With r2SCAN, we obtain for MgSr2Ba (P4mm, #99) a lattice constant a of 4.260 Å, a lattice constant c of 10.86 Å, a density of 2.837 g/cm³, a mean distance to the nearest neighbour of 3.820 Å and a mean distance from Mg to its 8 nearest neighbours of 3.698 Å.
Calculations on a bromine substitutional on oxygen (Br_O) (4-fold site) in A-lanthanum(III) oxide (substitution level 1/27) with r2SCAN yield a lattice constant a of 4.008 Å, a lattice constant c of 6.144 Å, a mean distance from the doped site to its 4 nearest neighbours of 2.848 Å and a change in volume per atom of 4.017 %.
Calculations on a thin (001)-oriented layer of SnAg5Sc6 (approx. thickness: 7 Å, orientation: {110} (parent cubic basis)) with PBEsol yield a lattice constant a of 4.807 Å, a lattice constant b of 6.837 Å, a mean distance to the nearest neighbour of 2.878 Å and a height between the outermost atoms of 4.891 Å.
Calculations on a cadmium substitutional on aluminum (Cd_Al) (13-fold site) in Al5Ni2RuTi2 (P4/mmm, #123) (substitution level 1/20) with r2SCAN yield a lattice constant a of 2.906 Å, a lattice constant c of 16.58 Å, a mean distance from the doped site to its 13 nearest neighbours of 2.808 Å and a change in volume per atom of 0.853 %.
Experiment gives Al12W (Im-3) a = 7.58 Å (powder diffraction). Calculations on Al12W (Im-3, #204) with r2SCAN yield a lattice constant a of 7.538 Å.
Calculations on a silver substitutional on palladium (Ag_Pd) (site 2 of 2) in NiPd4Co3 (P-6m2, #187) (Ag doping level: 6.25%) with PBEsol yield a lattice constant a of 2.648 Å, a lattice constant c of 16.86 Å, a mean distance from the doped site to its 12 nearest neighbours of 2.691 Å and a change in volume per atom of 0.383 %.
Calculations on TaTe4 (C2/c) with PBEsol yield a lattice constant a of 9.203 Å, a lattice constant b of 9.222 Å and a lattice constant c of 6.776 Å.
Calculations on HgCd2S2Te (I-4m2, #119) with HSE06 yield a lattice constant a of 4.348 Å, a lattice constant c of 18.20 Å, a density of 5.956 g/cm³, a mean distance to the nearest neighbour of 2.617 Å and a shortest distance between two atoms of 2.579 Å.
Calculations on Cl substituting for S (site 1 of 3) in a sheet of InAlS3 (1 in 24) with r2SCAN yield a lattice constant a of 3.779 Å, a lattice constant b of 6.221 Å, a height between the outermost atoms of 7.210 Å, a mean distance from the doped site to its nearest neighbour of 2.205 Å and a change in area per atom of 1.215 %.
With r2SCAN, we obtain for PdMoHf2 (P4/mmm, #123) a lattice constant a of 3.323 Å, a lattice constant c of 6.544 Å, a density of 12.85 g/cm³, a mean distance to the nearest neighbour of 2.847 Å and a shortest distance between two atoms of 2.831 Å.
With r2SCAN, we obtain for a gallium substitutional on tin (Ga_Sn) in chalcopyrite SnMgSb2 (substitution level 1/10) a lattice constant a of 6.547 Å, a lattice constant c of 12.83 Å, a mean distance from the doped site to its 4 nearest neighbours of 2.666 Å and a change in volume per atom of -1.126 %.
Calculations on a phosphorus substitutional on sulfur (P_S) (next to 3 Ca and 3 Sb) in Ca3Sb2S4Te2 (R-3m, #166) (substitution level 1/16) with r²SCAN+D3(BJ) yield a lattice constant a of 4.065 Å, a lattice constant c of 59.94 Å, a mean distance from the doped site to its 6 nearest neighbours of 2.873 Å and a change in volume per atom of -0.474 %.
Calculations on an indium substitutional on vanadium (In_V) in CV2 (P-3m1, #164) (substitution level 1/18) with r2SCAN yield a lattice constant a of 2.902 Å, a lattice constant c of 4.556 Å, a mean distance from the doped site to its 3 nearest neighbours of 2.293 Å and a change in volume per atom of 3.019 %.
Calculations on a hafnium substitutional on niobium (Hf_Nb) in NbTi2CrN4 (P2/m, #10) (substitution level 1/4) with r2SCAN yield a lattice constant a of 5.206 Å, a lattice constant b of 3.033 Å, a lattice constant c of 5.258 Å, a mean distance from the doped site to its 6 nearest neighbours of 2.171 Å and a change in volume per atom of 0.809 %.
With PBEsol, we obtain for a thin (100)-oriented layer of Zn2SrAs2 (slab thickness of about 8 Å, surface indexed in the ordered cell) a lattice constant a of 3.997 Å, a lattice constant b of 13.16 Å, a mean distance to the nearest neighbour of 2.577 Å and a height between the outermost atoms of 6.471 Å.
Calculations on an antimony substitutional on selenium (Sb_Se) (site 3 of 7) in ordered ZrPtS0.5Se3.5 (P3m1, #156) (substitution level 1/21) with r²SCAN+D3(BJ) yield a lattice constant a of 3.728 Å, a lattice constant c of 22.53 Å, a mean distance from the doped site to its 3 nearest neighbours of 2.877 Å and a change in volume per atom of -0.522 %.
With r²SCAN+D3(BJ), we obtain for ordered GaTe0.25S0.75 (Cm, #8) a lattice constant a of 16.29 Å, a lattice constant b of 3.724 Å and a lattice constant c of 6.401 Å.
Calculations on a magnesium substitutional on zinc (Mg_Zn) in ilmenite-type zinc metatitanate (substitution level 1/8) with HSE06 yield a lattice constant a of 5.064 Å, a lattice constant c of 13.91 Å, a mean distance from the doped site to its 6 nearest neighbours of 2.110 Å and a change in volume per atom of -0.143 %.
With r²SCAN+D3(BJ), we obtain for ordered In0.875Ga0.125Te0.25Se0.75 (Pm, #6) a lattice constant a of 7.045 Å, a lattice constant b of 4.065 Å and a lattice constant c of 17.00 Å.
With r2SCAN, we obtain for Ga2MgSr2As4 (C2/m, #12) a lattice constant a of 15.62 Å, a lattice constant b of 4.005 Å, a lattice constant c of 7.332 Å, a density of 4.890 g/cm³, a mean distance to the nearest neighbour of 2.649 Å and a β of the conventional cell of 109.0 °.
Calculations on a cobalt substitutional on platinum (Co_Pt) in Cu2AgPt (R-3m, #166) (Co doping level: 25%) with r2SCAN yield a lattice constant a of 2.717 Å, a lattice constant c of 51.83 Å, a mean distance from the doped site to its 12 nearest neighbours of 2.620 Å and a change in volume per atom of -1.652 %.
Calculations on MoW2SnS8 (P-6m2, #187) with r²SCAN+D3(BJ) yield a lattice constant a of 3.269 Å and a lattice constant c of 24.65 Å.
With r2SCAN, we obtain for Sc4SbS3 (P63/mmc, #194) a lattice constant a of 3.771 Å and a lattice constant c of 25.16 Å.
With PBEsol, we obtain for a nickel substitutional on cobalt (Ni_Co) in CoMn7 (Fm-3m, #225) (substitution level 1/4) a lattice constant a of 6.900 Å, a mean distance from the doped site to its 12 nearest neighbours of 2.453 Å and a change in volume per atom of 0.106 %.
With r²SCAN+D3(BJ), we obtain for MoNb2TaS8 (Pmm2, #25) a lattice constant a of 3.293 Å, a lattice constant b of 12.22 Å and a lattice constant c of 5.712 Å.
Calculations on a zinc substitutional on aluminum (Zn_Al) (next to 8 Al, 4 Co, 1 Cu and 1 Ru) in Al3CuCo3Ru (P4mm, #99) (substitution level 1/12) with r2SCAN yield a lattice constant a of 2.999 Å, a lattice constant c of 10.95 Å, a mean distance from the doped site to its 14 nearest neighbours of 2.715 Å and a change in volume per atom of -0.124 %.
Calculations on Pd3Ba2As3 (Immm, #71) with r2SCAN yield a lattice constant a of 4.462 Å, a lattice constant b of 4.519 Å and a lattice constant c of 36.20 Å.
With r²SCAN+rVV10, we obtain for Te substituting for S (2-fold site) in PdGeS2Se (C2/m) (1 in 12) a lattice constant a of 14.35 Å, a lattice constant b of 3.540 Å, a lattice constant c of 9.479 Å, a mean distance from the doped site to its 2 nearest neighbours of 2.551 Å and a change in volume per atom of 3.075 %.
Calculations on Al substituting for Sn (site 1 of 3) in Sn3Si5 (Pm) (1 in 12) with PBEsol yield a lattice constant a of 5.848 Å, a lattice constant b of 4.106 Å, a lattice constant c of 8.218 Å, a mean distance from the doped site to its 4 nearest neighbours of 2.497 Å and a change in volume per atom of -1.059 %.
With r2SCAN, we obtain for a copper substitutional on silicon (Cu_Si) in Ir2Si (Pnma, #62) (Cu doping level: 25%) a lattice constant a of 5.253 Å, a lattice constant b of 4.009 Å, a lattice constant c of 7.636 Å, a mean distance from the doped site to its 7 nearest neighbours of 2.544 Å and a change in volume per atom of -0.353 %.
Experiment gives IrTa (Pmma) a = 13.661, b = 2.83, c = 4.803 Å (diffraction, on the paper's own axes). With r2SCAN, we obtain for IrTa (Pmma, #51) a lattice constant a of 13.79 Å, a lattice constant b of 2.862 Å and a lattice constant c of 4.822 Å.
With r2SCAN, we obtain for ordered Ga0.75Al0.25P0.5Sb0.5 (Pmm2, #25) a lattice constant a of 4.097 Å, a lattice constant b of 4.097 Å and a lattice constant c of 11.63 Å.